Simulation summary

1. RuCo2PdNi4 (Pmmm, no. 47): MACE-MPA-0 (machine-learned potential) modulus of rigidity (Hill average) 104.5 GPa, VRH-averaged elastic modulus E 267.5 GPa, Poisson's ratio (Voigt–Reuss–Hill average) 0.280, longitudinal wave velocity of the polycrystalline aggregate 5.943 km/s, transverse elastic wave velocity in the polycrystal 3.284 km/s, Θ_D (elastic) 475.8 K
2. Zr2Sn3S4Se6 (P3m1, no. 156): SG4 (remark: doubtful: the gap is so narrow that the bands may be inverted) electron band mass 0.48 m₀
3. ZnAg2Mn2O6 (R-3, no. 148): rSCAN calculated band gap 1.6 eV
4. wolframite-type MgWO4, +0.5% biaxial strain in the (001) plane: BLYP electron band mass 2.09 m₀
5. MoIr2Co (Cmcm): PBEsol+DMFT maximum PM-phase persistent d-shell moment 0.266 μ_B, highest instantaneous on-site magnetic moment of the d electrons 1.753 μ_B, quasi-particle mass in units of the bare band mass 1.241
6. GaS (Fm-3m): DFT-LDA cell volume per atom 17 Å³ per atom [experiment: GaS (P63/mmc): volume 21.57 Å³/atom (diffraction)]
7. MgAg2F12 (P-4m2, no. 115): r2SCAN+D3(BJ) hole effective mass (harmonic mean over directions) 4.352 m₀
8. IrRh2Pt12 (I4/m, no. 87), at 5 GPa: vdW-DF3-opt2 mean density of states in a window of roughly ±0.4 eV centred on E_F 1.516 states/eV per atom
9. Pt5PdS12 (C2/m), -0.8% uniaxial strain along [100]: CAM-B3LYP calculated lowest direct band-gap energy E_dir 3.780 eV
10. C22H17N (C2), at 4 GPa: rVV10 (remark: doubtful: the cell isn't fully relaxed) cell volume per atom 8 Å³ per atom [experiment: C22H17N (C2) at ambient pressure: volume 9.67 Å³/atom (133 K, diffraction)]
11. HfZr2S3Se3 (R3): r2SCAN+D3(BJ) cell volume per atom 24 Å³ per atom
12. LaOs2Ge2 (I4/mmm, no. 139), on the lattice of PuOs2Ge2: MGGAC mean density of states in a window of roughly ±0.2 eV centred on E_F 0.515 states/eV per atom
13. K2NiF4-type K2MnF4: rSCAN (remark: doubtful: it includes the strain energy of another functional's geometry) heat of formation -3.0 eV per atom
14. SnGeSi10 (P3m1): GFN1-xTB (tight binding) elastic stiffness constant C44 32.56 GPa, Poisson's ratio (Voigt–Reuss–Hill average) 0.298, H_V (empirical estimate) 5.583 GPa, longitudinal wave velocity of the polycrystalline aggregate 6.702 km/s, transverse elastic wave velocity in the polycrystal 3.595 km/s, Θ_D (elastic) 421.3 K
15. chalcopyrite AgAlSe2, -0.5% biaxial strain in the (001) plane: HSE06 hybrid DFT calculated lowest direct band-gap energy E_dir 2.333 eV, energy difference ΔE with respect to the unstrained lattice 0.226 meV atom⁻¹, average of the two in-plane principal stresses (tension taken as positive) -0.278 GPa [experiment: unstrained AgAlSe2 (I-42d): band gap 2.55 eV]
16. Li2NiO2 (P-3m1), spins up-up-down: SOGGA magnetization M 0.1 μB per atom
17. ordered Cs0.5Li0.5Hg2Bi (P3m1, no. 156), on the lattice of CsNa4LiBi2: optPBE-vdW mean density of states in a window of roughly ±0.2 eV centred on E_F 0.434 states/eV per atom
18. Ti3Cr3C4 (P3m1): HSE06 hybrid DFT (remark: doubtful) heat of formation -0.2 eV per atom
19. TaPdHg2 (P4/mmm): MS-PBEl mean density of states in a window of roughly ±0.2 eV centred on E_F 1.047 states/eV per atom, average band velocity magnitude at E_F 3.231 10⁵ m/s
20. Ba4In (I4/m): PET-OMAD-S (machine-learned potential) K_0 10 GPa
21. TiNiCo2 (P4/mmm, no. 123): DFT (PBEsol) calculated band gap 0.0 eV
22. K3TaSe4 (I-42m, no. 121): r2SCAN meta-GGA electron band mass 1.12 m₀
23. PtAlIn (P4/nmm, no. 129), +0.75% uniaxial strain along [100]: r2SCAN meta-GGA cell volume per atom 19 Å³ per atom
24. TaAu (P4/mmm): HSE06 hybrid DFT heat of formation 0.0 eV per atom